crystal; space group; system; functional; result; lab value
Ra2DyBiO6; Fm-3m; -; r²SCAN; E_f -2.63 eV atom⁻¹; -
AgBiTi2O6; Cm; gap: HSE06, wavelength: 1550, thickness: 500; r²SCAN with independent particles and HSE06's gap, at long wavelengths; "static refractive index in the independent-particle approximation 2.38; Δn(ω→0) in the IPA 0.083"; -
Ca11Si4O18S; I4/mmm; -; r²SCAN with independent particles and HSE06's gap, where absorption reaches 1 per μm; E(α = 1 μm⁻¹) 5.14 eV; -
Ba(OH)F; Pmn21; -; r²SCAN; V/N 17.5 Å3/atom; -
Ba5SrC12O12N12; R3; -; r²SCAN+rVV10; E_f -1.40 eV atom⁻¹; -
TlH2SCl; Pmma; -; r²SCAN+rVV10; calculated bandgap 3.18 eV; -
Sr2Mn2SbAsF2; P4mm; -; r²SCAN; electron band mass 3.19 m0; -
RhSn; P213; -; r²SCAN; "density 10.75 g/cc; energy relative to competing phases 27 meV/atom; E_coh 4.81 eV atom⁻¹; Fermi-level density of states 0.22 per eV per atom"; -
ZnTe; -; -; r²SCAN+rVV10; V/N 28.1 Å3/atom; volume = 28.22 Å³/atom (diffraction)
PdBe4Cd; F-43m; -; r²SCAN; "density 6.54 g/cc; energy relative to competing phases 108 meV/atom; E_coh 3.58 eV atom⁻¹; Fermi-level density of states 0.15 per eV per atom"; -
Ca2ZnSiI; R3m; -; r²SCAN+rVV10; E_f -0.92 eV atom⁻¹; -
Ca2InN; Cmcm; -; PBEsol; "density 4.06 g/cc; Fermi-level density of states 0.31 per eV per atom"; Ca2InN (orthorhombic): density = 3.915 g/cm³ (single crystal, 160 K, X-ray density from lattice parameters)
Ga5Sn2As7I2; Imm2; -; r²SCAN+rVV10, averaged at 300 K; average effective mass of holes 0.56 m0; -
SrThNb2O8; C2; -; HSE06; calculated direct gap E_g^dir 5.48 eV; -
ordered LiBr0.75Cl0.25; I-42m; -; HSE06, on the structure from r²SCAN+rVV10; optical dielectric constant ε_∞ calculated with HSE06 2.61; -
RuSi3As3; Cm; -; r²SCAN; E_f -0.17 eV atom⁻¹; -
Ba2HgMoO6; Fm-3m; -; HSE06; V/N 14.9 Å3/atom; -
In2TiOF4; Pnma; -; r²SCAN+rVV10; total magnetic moment per atom 0.00 Bohr magnetons per atom; -
SnTa2O6; C2/c; -; r²SCAN+rVV10; "density 8.31 g/cc; energy relative to competing phases -31 meV/atom; E_coh 6.93 eV atom⁻¹"; -
KP4O6Cl; P6/mmm; -; rev-vdW-DF2; calculated bandgap 3.32 eV; -
NaNbMoO6; P21; -; r²SCANh; total magnetic moment per atom 0.00 Bohr magnetons per atom; -
KZnAsO4; Cc; -; at 0 K, r²SCAN; "largest clamped electro-optic coefficient 2.22 pm/V; clamped n³r along the optimal direction 10.3 pm/V; maximum clamped EO figure of merit n³r/ε_r (ε_r in the field direction) 1.61 pm/V"; -
YGeH; Cmcm; -; r²SCAN; "density 5.77 g/cc; energy relative to competing phases -41 meV/atom; E_coh 4.26 eV atom⁻¹; Fermi-level density of states 0.17 per eV per atom"; -
NbNS; Pmmn; -; r²SCAN+rVV10; V/N 17.3 Å3/atom; -